DFT results

In experiments on Mg (P63/mmc), the resistivity is 4.45 μΩ cm (hexagonal, 298 K).
Q: What does DFT-PBEsol give for hcp magnesium metal?
A: The phonon-limited resistivity at 300 K is 3.7 μΩ cm.

Q: What does DFT-PBEsol give for VNb2N3 [P-6m2] (remark: doubtful)?
A: The phonon-limited resistivity at 300 K is 31.7 μΩ cm.

Q: What does DFT-r2SCAN give for NTaV [P3m1] (on the lattice of TaVC)?
A: The phonon-limited resistivity at 300 K is 20.8 μΩ cm.

When Lu (P63/mmc) is measured, the resistivity is 56 μΩ cm.
Q: What does DFT-PBEsol give for Lu (lutetium) [P63/mmc]?
A: The phonon-limited resistivity at 300 K is 38.6 μΩ cm.

Experimentally, Nb3Sb (Pm-3n) has a resistivity of 72 μΩ cm (single crystal, 300 K, four-probe ac).
Q: What does DFT-r2SCAN give for A15 Nb3Sb (remark: doubtful)?
A: The phonon-limited resistivity at 300 K is 73.1 μΩ cm.

Experiment gives unstrained TaC (fcc, Fm-3m) a resistivity of 30 μΩ cm (pyrolytic deposit).
Q: What does DFT-PBEsol give for rock-salt tantalum monocarbide (-0.8% biaxial strain in the (001) plane)?
A: The phonon-limited resistivity at 300 K is 14.1 μΩ cm.

Q: What does DFT-r2SCAN give for ScZr3 [Pm-3m] (remark: doubtful)?
A: The phonon-limited resistivity at 300 K is 78.0 μΩ cm.

Experiment gives NbC (Fm-3m) a resistivity of 35 μΩ cm (298 K).
Q: What does DFT-r2SCAN give for NbC [P63/mmc]?
A: The phonon-limited resistivity at 300 K is 36.0 μΩ cm.

In experiments on Nb0.5Ta0.5 (alloy, Im-3m), the resistivity is 16.66 μΩ cm (300 K, drawn wire).
Task: estimate the DFT-PBEsol result for NbTa [Pm-3m].
Answer: phonon-limited resistivity at 300 K 14.0 μΩ cm

Task: estimate the DFT-r2SCAN result for CsCl-type LiMg.
Answer: phonon-limited resistivity at 300 K 6.3 μΩ cm

Q: What does DFT-r2SCAN give for N2NbTi [P-6m2]?
A: The phonon-limited resistivity at 300 K is 69.5 μΩ cm.

Q: What does DFT-PBEsol give for V2W [Fd-3m]?
A: The phonon-limited resistivity at 300 K is 16.1 μΩ cm.